DFT results

We ran DFT (r2SCAN) on V6O13 [C2/m] and found that its mean atomic volume is 12 Å³/atom. Measurements on it find a volume of 11.49 Å³/atom (diffraction).
We ran DFT-PBE on Ca₃B₂N₈ [Cmmm] and found that its mean atomic volume is 17 Å³/atom.
We ran HSEsol on RbAgCdTe₂ [I4̄m2] and found that its mean atomic volume is 31 Å³/atom.
We ran DFT (r2SCAN) on Zr₂TiFe₃Si₃ [Ima2] and found that its mean atomic volume is 15 Å³/atom.
We ran DFT (r2SCAN) on Cs₁₀Cu₉Br₆Cl₁₄ [P1̄] and found that its mean atomic volume is 36 Å³/atom.
We ran DFT-PBE on LuTa2B4 [Immm] and found that its mean atomic volume is 11 Å³/atom.
When Sr₂Au₂Bi [P4/mbm] is calculated with DFT-PBE, the mean atomic volume is 29 Å³/atom.
When PdReCl₆ [R3̄] is calculated with r²SCAN+rVV10, the mean atomic volume is 23 Å³/atom.
We ran DFT (r2SCAN) on EuMg₂F₆ [Fm3̄m] and found that its mean atomic volume is 13 Å³/atom.
When CsZn₄P₃ [P4/mmm] is calculated with DFT (r2SCAN), the mean atomic volume is 21 Å³/atom. In the lab, it shows a volume of 21.56 Å³/atom (200 K, diffraction).
When KCdCrO₃ [P3m1] is calculated with DFT (r2SCAN), the mean atomic volume is 13 Å³/atom.
When Th2Mn3Ge2C2 [I4/mmm] is calculated with DFT (r2SCAN), the mean atomic volume is 17 Å³/atom.